First-principles data

Al2PSb (C2/m) | HSE12s (remark: without LO-TO splitting) | ω_max(Γ): 320 1/cm
BaTa2Se6 (P-31m) | HSE12s (remark: without LO-TO splitting) | ω_max(Γ): 237 1/cm
In2TeSe (Cm) | rVV10 (remark: doubtful: it relaxed to a cell whose proportions differ from the given one's by over 8%; without LO-TO splitting) | ω_max(Γ): 187 1/cm
BeZn2Te3 (P3m1) | PET-MAD-S 1.6+D3(BJ) (machine-learned potential) (remark: without LO-TO splitting) | ω_max(Γ): 462 1/cm
TiNiGa (I4mm) | HSE (remark: without LO-TO splitting) | ω_max(Γ): 269 1/cm
Ni3PtAl4 (Pmmm) | PET-OMat-S (machine-learned potential) (remark: without LO-TO splitting) | ω_max(Γ): 347 1/cm
InGa3AlAs2Sb3 (Cm) | r²SCAN (remark: without LO-TO splitting) | ω_max(Γ): 327 1/cm
Ba3HfZr2O9 (P-3m1), +2.25% [0001]/[11-20] shear strain | r²SCAN (remark: without LO-TO splitting) | ω_max(Γ): 790 1/cm
WSe3 (Pm-3m), (001) plane strained biaxially by +2.4%, remaining dimensions unchanged | vdW-DF-cx (remark: without LO-TO splitting) | ω_max(Γ): 225 1/cm
B27 TiSi, (100) plane strained biaxially by -0.8% | r²SCAN (remark: without LO-TO splitting) | ω_max(Γ): 473 1/cm
Ca3Cu2Zn2P4 (P-3m1), -3% axial strain in the [0001] direction | r²SCAN (remark: without LO-TO splitting) | ω_max(Γ): 331 1/cm
CuTe (R3m) | MACE-MPA-0 (machine-learned potential) (remark: without LO-TO splitting) | ω_max(Γ): 152 1/cm
HfGeO4 (Pmn21), on the lattice of HfZrO4 | GGA-PBEsol (remark: without LO-TO splitting) | ω_max(Γ): 827 1/cm
V4CuGa (Cmmm) | GGA-PBEsol (remark: without LO-TO splitting) | ω_max(Γ): 292 1/cm
Ni2Sn (Fd-3m) | GGA-PBEsol (remark: without LO-TO splitting) | ω_max(Γ): 339 1/cm
Cu2GaBS4 (I-4), +3% axial strain in the [100] direction | LC-ωPBE (remark: without LO-TO splitting) | ω_max(Γ): 702 1/cm
NbTi2InB (P4/mmm) | HSE (remark: without LO-TO splitting) | ω_max(Γ): 706 1/cm
Cs3KRb2Au3Cl3 (Cm) | GGA-PBEsol (remark: without LO-TO splitting) | ω_max(Γ): 118 1/cm
SrCaO2 (P4/mmm), at 6 GPa | PET-OMAD-S (machine-learned potential) (remark: without LO-TO splitting) | ω_max(Γ): 396 1/cm
VTaGe4 (C2/m), at 20 GPa | GGA-PBEsol (remark: without LO-TO splitting) | ω_max(Γ): 306 1/cm
NbRhCu4 (F-43m), at 9 GPa | GGA-PBEsol (remark: without LO-TO splitting) | ω_max(Γ): 425 1/cm
Hf3TaN (Pm-3m) | r²SCAN (remark: without LO-TO splitting) | ω_max(Γ): 523 1/cm
CaF2 (Fm-3m), +2% uniaxial strain along [110], other dimensions held | r²SCAN (remark: without LO-TO splitting) | ω_max(Γ): 324 1/cm [experimental value: unstrained CaF2 (fluorite, Fm-3m): highest zone-centre phonon 323 cm⁻¹ (single crystal, 300 K, Raman spectroscopy)]
ScTe (P63/mmc), +1.6% biaxial strain in the (0001) plane, other dimensions held | GGA-PBEsol (remark: without LO-TO splitting) | ω_max(Γ): 218 1/cm